Simulation summary

Calculations on HgBaO$_{2}$ (space group P6$_{3}$/mmc, hexagonal) with r2SCAN meta-GGA yield a volume of 23.1 Å³/atom. In experiments on HgBaO2 (P6322), the volume is 20.59 Å³/atom (diffraction).